Q: What does HSE06 hybrid DFT give for Zn₅In₂S₈ (space group I-4m2) (+0.8% axial strain in the [110] direction)?
A: The theoretical smallest direct gap is 2.641 eV, the harmonic mean of the directional hole effective masses is 0.622 m₀, the ΔE vs. the undeformed cell is -0.368 meV atom⁻¹ and the σ_uniaxial (tensile > 0) is 0.386 GPa.
As measured, unstrained Zn5In2S8 (P3m1) has a band gap of 2.88 eV (powder, diffuse reflectance).